DFT results

MnPtCoAl (F$\bar{4}$3m)
functional: DFT-HSE06
magnetic moment per atom: 1.31 μB per atom

LaMnSb$_2$ (P4/nmm), in the YMnSb$_2$ lattice
functional: DFT-PBEsol
magnetic moment per atom: 0.00 μB per atom

MnCoB2 (Pmc21), at 4 GPa
functional: DFT-PBEsol
magnetic moment per atom: 0.47 μB per atom
observed: Co0.5Mn0.5B (alloy, Pnma) at ambient pressure: saturation moment per atom = 0.4245 μB (VSM)

Mn$_5$Au$_7$ (C2/m)
functional: DFT-r2SCAN
magnetic moment per atom: 1.82 μB per atom